Calculated properties

Q: What does a test of r2SCAN's magnetic order (no splitting calculated) give for RuCuBaO5 (P42/mmc, tetragonal) (remark: not an altermagnet)?
A: The HSE06 mean altermagnetic band splitting is 0.000 eV.

Task: estimate the r2SCAN+U+rVV10 result for MoF3 (R-3c).
Answer: largest atomic magnetic moment 1.74 μ_B, spontaneous magnetization 0.00 T and lowest energy among non-FM spin configurations, referenced to FM -7 meV per magnetic atom
Experiment gives it an ordered moment of 3 μB (distorted ReO3 type, for Mo).

Task: estimate the DFT (r2SCAN) result for NbHfLaO5 (Pca21, orthorhombic).
Answer: atomic volume 13.6 Å³/atom

Q: What does r2SCAN+rVV10 give for BiCa2LiO (P4/mmm, tetragonal)?
A: The magnetic moment is 0.00 μB/atom.

Task: estimate the DFT (r2SCAN) result for Ru2Nd4O9 (P-4, tetragonal).
Answer: atomic volume 14.6 Å³/atom

Q: What does r2SCAN+DMFT at 600 K, paramagnetic give for Ru2BiO7 (I212121, orthorhombic)?
A: The DMFT local moment μ_loc (instantaneous) is 1.85 μ_B, the DMFT persistent local moment is 0.86 μ_B and the DMFT spectral gap in the paramagnetic state is 0.0 eV.

Q: What does r2SCAN+U give for iron(III) fluoride (C2, monoclinic)?
A: The atomic volume is 13.3 Å³/atom.
In the lab, FeF3 (R-3c) shows a volume of 12.98 Å³/atom (diffraction).

Task: estimate the r2SCAN+rVV10 result for germanium monoxide (Pnma, orthorhombic).
Answer: formation energy from the elements -1.21 eV/atom
In experiments on GeO (phase not stated), the formation enthalpy is -261.9 kJ/mol (298 K).